{"formula": "Al₅N₂As₂Sb", "sg": "R3m", "xc": "vdW-DF-cx", "volume [Å³ per atom]": 18.8}
{"formula": "intermetallic Nb₂W₅", "sg": "R-3m", "case": "(0001) biaxial strain, ε = +1%", "xc": "r2SCAN+SOC", "volume [Å³ per atom]": 16.6}
{"formula": "cadmium aluminum selenide (CdAl₂Se₄)", "sg": "P-42m", "xc": "mBEEF", "volume [Å³ per atom]": 26.5, "observed": "CdAl2Se4 (I-4): volume = 25.20 Å³/atom (diffraction)"}
{"formula": "In₃AlPAs₃", "sg": "Cm", "xc": "r2SCAN", "volume [Å³ per atom]": 26.3}
{"formula": "Ag2ZnSiSe2S2", "sg": "C2", "xc": "r2SCAN", "volume [Å³ per atom]": 22.4}
{"formula": "intermetallic Mn₃Co", "sg": "Pm-3m", "xc": "PBEsol", "remark": "doubtful", "volume [Å³ per atom]": 10.2}
{"formula": "titanium molybdenum germanide (TiMoGe)", "sg": "Pmm2", "xc": "r2SCAN", "volume [Å³ per atom]": 15.6}
{"formula": "MoGeSi", "sg": "P4/mmm", "xc": "PBEsol", "volume [Å³ per atom]": 14.0}
{"formula": "TaMoCoPt", "sg": "P-1", "xc": "PBEsol", "volume [Å³ per atom]": 14.3}
{"formula": "barium copper silicide (Ba₂CuSi)", "sg": "R3m", "xc": "AM05", "volume [Å³ per atom]": 35.0}
{"formula": "Cd3Hg2Se4Te", "sg": "Cm", "xc": "PBEsol", "volume [Å³ per atom]": 29.5}
{"formula": "intermetallic Ag₂In₃Sn", "sg": "Fmm2", "xc": "r2SCAN", "volume [Å³ per atom]": 22.6}